First-principles data

HISS+SOC run on Sr2CuInO3S (P4/nmm) finished: theoretical band gap = 2.75 eV [expt.: band gap = 2.29 eV (powder, diffuse reflectance)]
PBEsol+DMFT run on TiIrAl (P-62m) finished: theoretical band gap = 0.00 eV
DFT (r2SCAN) run on kesterite-type Cu2HgSnS4 finished: theoretical band gap = 0.00 eV [expt.: Cu2HgSnS4 (I-42m): band gap = 0.9 eV (powder, diffuse reflectance)]
hybrid DFT (HSE06) run on AuCuAl (P3m1), on the lattice of AuCuZn finished: theoretical band gap = 0.00 eV